Simulation summary

Formula  Symmetry  Case  Functional  Remark  Result  measured
Ti₂CN  R3̄m, #166  pressurized to 10 GPa  PET-OMat-S (machine-learned potential)  -  atomic volume 9.5 Å³/atom  -
Ti₂PdPtSi₄  Pm, #6  -  MS2  doubtful: it includes the strain energy of another functional's geometry  formation energy per atom -0.41 eV/atom  -
ordered Ge₀.₈₇₅Si₀.₁₂₅  Amm2, #38  -  PBEsol+D3(BJ)  -  calculated band gap 0.18 eV  -
Lu₄GaNbO₁₀  Cc, #9  -  PBE  -  atomic volume 14.9 Å³/atom  -
KLaHf₂O₆  P4/mmm, #123  pressurized to 3 GPa  PBEsol  -  atomic volume 13.4 Å³/atom  -
CsFeTe2  C2/c  -  PET-OMat-S (machine-learned potential)  -  bulk elastic modulus 10 GPa  -
BaBiO₂Cl  Cmcm, #63  -  r²SCAN+D4  -  lowest q = 0 optical phonon frequency ν_opt (minus sign if imaginary) 79.10 1/cm  -
sphalerite (ZnS)  -  +0.8% [001] uniaxial strain  Stillinger-Weber (force field)  without LO-TO splitting  highest-frequency Γ mode without LO–TO splitting 473 1/cm  unstrained ZnS (F-43m): highest zone-centre phonon = 277 cm⁻¹ (Raman scattering at room temperature)